Calculated properties

NiRu9 (space group P-6m2), -3.6% (0001) biaxial strain
functional: r2SCAN meta-GGA
energy relative to the unstrained structure: 84.42 meV per atom
mean in-plane stress σ∥ (positive = tensile): -29.97 GPa

γ-AlTi (space group P4/mmm), +0.75% strain applied along the [110] axis
functional: MACE-MPA-0 (machine-learned potential)
lowest optical phonon frequency at Γ (imaginary shown as negative): 225.2 cm-1

WCoPt2 (space group I4/mmm), spins alternating (101) planes
functional: r2SCAN meta-GGA
electronic density of states near the Fermi level (within about 0.4 eV): 0.735 states/eV per atom
largest atomic spin magnetic moment: 1.613 Bohr magnetons

Sr2Ag2NiO2Se2 (space group I4/mmm)
functional: DFT (PBEsol)
electronic density of states near the Fermi level (within about 0.2 eV): 0.497 states/eV per atom
spin polarisation in the vicinity of the Fermi level: -55.44 %
largest atomic spin magnetic moment: 0.592 Bohr magnetons

YSc2Hf3N6 (space group C2/m), +1% biaxial strain in the (010) plane
functional: r2SCAN meta-GGA
computed band gap: 0.0 eV

AlIr2Cu21 (space group P2/m)
functional: EV93
electronic density of states near the Fermi level (within about 0.4 eV): 0.372 states/eV per atom

NiRu5W2 (space group Amm2)
functional: r2SCAN meta-GGA
unit-cell parameter a: 4.299 Å
b-axis lattice constant: 5.442 Å
c: 9.353 Å
mass density: 14.14 g/cm3
average nearest-neighbor distance: 2.649 Å
shortest center-to-vertex distance in the Ni coordination polyhedron: 2.629 Å

VNbNa2S4 (space group P-6m2)
functional: SevenNet-l3i5 (machine-learned potential)
polycrystalline shear modulus in the Voigt-Reuss-Hill approximation: 32.88 GPa
Young's modulus E in the Hill approximation: 83.47 GPa
second-order elastic constant C11: 120.1 GPa
second-order elastic constant C12: 45.80 GPa
second-order elastic constant C13: 23.45 GPa
second-order elastic constant C33: 118.7 GPa

1T-VTe2 (space group P-3m1), +1.5% biaxial strain in the (0001) plane
functional: DFT-LDA
net spin moment: 0.1 Bohr magnetons per atom

LiO2Cl (space group Cmcm)
functional: vdW-DF2
remark: without LO-TO splitting
highest phonon wavenumber at q = 0 (without LO–TO splitting): 714 cm-1

InAu3Sb2 (space group Cmcm), +1% strain applied along the [100] axis
functional: BLYP
electronic density of states near the Fermi level (within about 0.4 eV): 0.378 states/eV per atom

Sn12Cr (space group Im-3)
functional: DFT (PBEsol)
mass density: 7.418 g/cm3
average nearest-neighbor distance: 3.102 Å
unit-cell parameter a: 8.711 Å
average Sn-site bond length (11 nearest neighbors): 3.254 Å

ordered Cd0.2Zn0.8S0.4Se0.6 (space group R3m), +2.4% (0001) biaxial strain, out-of-plane dimension fixed
functional: HSE06 hybrid DFT
computed min. direct gap: 2.188 eV
energy relative to the unstrained structure: 10.88 meV per atom
mean in-plane stress σ∥ (positive = tensile): 3.308 GPa

C14H24Pb2 (space group C2/m)
functional: PET-OMAD-S+D3(BJ) (machine-learned potential)
V/N: 10 Å3/atom

SnCo3Y3 (space group Cmcm)
functional: DFT (PBEsol)
lowest optical phonon frequency at Γ (imaginary shown as negative): 47.02 cm-1

AlNdSi2 (space group P-3m1), +1.6% (0001) biaxial strain
functional: HSE06 hybrid DFT
electronic density of states near the Fermi level (within about 0.2 eV): 0.279 states/eV per atom
spin polarisation in the vicinity of the Fermi level: 6.06 %
largest atomic spin magnetic moment: 3.054 Bohr magnetons
energy relative to the unstrained structure: 5.065 meV per atom
mean in-plane stress σ∥ (positive = tensile): 2.471 GPa

InCuAuZr (space group F-43m)
functional: DFT (PBEsol)
electronic density of states near the Fermi level (within about 0.2 eV): 0.369 states/eV per atom

HfYNO2 (space group I212121)
functional: DFT (PBEsol)
reciprocal of the direction-averaged inverse hole effective mass: 0.993 mₑ
polycrystalline shear modulus in the Voigt-Reuss-Hill approximation: 62.71 GPa
Young's modulus E in the Hill approximation: 169.9 GPa
ν (Hill average): 0.355
longitudinal sound velocity vl (polycrystalline): 5.853 km s⁻¹

MnTe (space group P4/nmm)
functional: rVV10
remark: not the ground state
electronic density of states near the Fermi level (within about 0.2 eV): 0.850 states/eV per atom
spin polarisation in the vicinity of the Fermi level: 40.30 %
largest atomic spin magnetic moment: 1.724 Bohr magnetons
measured: MnTe (NiAs type, P63/mmc): ordered moment = 5 μB (for Mn)

Al8Ir (space group I4/mmm)
functional: r2SCAN meta-GGA
V/N: 15 Å3/atom

Ge2SiC (space group R-3m), under 2 GPa pressure
functional: rev-vdW-DF2
electronic density of states near the Fermi level (within about 0.2 eV): 0.241 states/eV per atom

Zn4RuLu (space group F-43m)
functional: OFR2
computed band gap: 0.0 eV

Mg3Pd2Y (space group P6/mmm)
functional: r2SCAN-L
V/N: 20 Å3/atom

In4RhLaSi2 (space group P4/mmm)
functional: PET-MAD-S 1.6 (machine-learned potential)
polycrystalline shear modulus in the Voigt-Reuss-Hill approximation: 28.29 GPa
Young's modulus E in the Hill approximation: 76.21 GPa
second-order elastic constant C11: 119.2 GPa
second-order elastic constant C12: 67.68 GPa
second-order elastic constant C13: 68.02 GPa
second-order elastic constant C33: 102.5 GPa

PbMgSe2 (space group Pmc21)
functional: DFT (PBEsol)
remark: doubtful
reciprocal of the direction-averaged inverse hole effective mass: 1.366 mₑ

CuPt2Cr (space group P4/mmm)
functional: BEEF-vdW
net spin moment: 0.0 Bohr magnetons per atom

ZnSiO3 (space group Ibam), +2% uniaxial strain along [001], other dimensions held
functional: DFT (PBEsol)
εs: 6

Sc6ZnSe2 (space group P-62m)
functional: PET-OMat-S (machine-learned potential)
enthalpy of formation: -0.7 eV per atom

C11H12FIN4O3 (space group P1)
functional: r2SCAN+D3(BJ)
reciprocal of the direction-averaged inverse hole effective mass: 2.422 mₑ

Ni3Fe2Ge (space group P-3m1)
functional: MS1
remark: doubtful: it includes the strain energy of another functional's geometry
enthalpy of formation: -0.1 eV per atom

K2ZnCl4 (space group C2/m)
functional: DD-RSH-CAM
computed min. direct gap: 7.549 eV

alpha-AlH3
functional: vdW-DF-C09
V/N: 8 Å3/atom
measured: AlH3 (Pnnm): volume = 9.52 Å³/atom (293 K, diffraction)